Ba₂TiSnO₆ (barium titanium tin oxide) [P4/mmm], under biaxial strain of -1.5% in the (110) plane
functional: rigid-ion Morse (force field)
V/N: 13.2 Å³/atom

WMo2VS8 [Imm2], -2.4% biaxial strain in the (010) plane
functional: r²SCAN
DOS within ~0.4 eV of E_F: 0.236 states/eV per atom

2H-SiC [P63mc], started as wurtzite
functional: r²SCAN
calculated lowest direct band-gap energy E_dir: 4.486 eV
measured: SiC (cubic, F-43m): smallest direct gap 6.0 eV (300 K)

TaP (tantalum phosphide) [Fm3̄m]
functional: optB88-vdW
DOS within ~0.2 eV of E_F: 0.691 states/eV per atom

TiC (titanium carbide) [Fm3̄m], using the HfC cell parameters
functional: SevenNet-l3i5 (machine-learned potential)
remark: without LO-TO splitting
highest optical phonon frequency at Γ: 249 cm⁻¹

InGa₃Al₂N₆ (indium gallium aluminum nitride) [P3m1]
functional: HSE06@PBE
calculated lowest direct band-gap energy E_dir: 2.187 eV

LaCu₂InO₄ (lanthanum copper indium oxide) [C2/m]
functional: GGA-PBE
shortest In–X distance (X in the first shell): 2.196 Å
maximum first-shell bond length around indium: 2.289 Å

CuBi₂TiO₆ (copper bismuth titanium oxide) [P4mm]
functional: MACE-MPA-0 (machine-learned potential)
remark: doubtful: it includes the strain energy of another functional's geometry
formation energy from the elements: -1.69 eV atom⁻¹

ordered Sn₀.₅Si₀.₅C₄ [P1], P1 ordering, 60% unlike pairs
functional: HSEsol
calculated bandgap: 1.44 eV

LiPd2Si [Fm-3m]
functional: r²SCAN
second-order elastic constant C44: 77.88 GPa
Poisson's ratio (Voigt–Reuss–Hill average): 0.360
longitudinal sound speed in the polycrystalline material: 5.179 km s⁻¹
transverse elastic wave velocity in the polycrystal: 2.419 km s⁻¹
elastic-constant Debye temperature T_D: 346.1 K
measured: Debye temperature 230 K (polycrystal, calorimetric, T³ term of the low-temperature heat capacity)

rock-salt HfN [Fm-3m]
functional: r²SCAN
DOS within ~0.2 eV of E_F: 0.295 states/eV per atom
average Fermi velocity: 11.21 10⁵ m/s
G_H: 168.2 GPa
E_Hill: 423.4 GPa
second-order elastic constant C11: 630.8 GPa
second-order elastic constant C12: 123.0 GPa
measured: shear modulus 174 GPa (rock salt), Young's modulus 498 GPa (rock salt, orientation average from single-crystal elastic constants), C11 679 GPa (rock salt), C12 119 GPa (295 K, neutron scattering)

LiHgC₁₂ (lithium mercury carbide) [P6/mmm], using the LiZnC₁₂ cell parameters
functional: GGA-PBEsol
DOS within ~0.4 eV of E_F: 0.132 states/eV per atom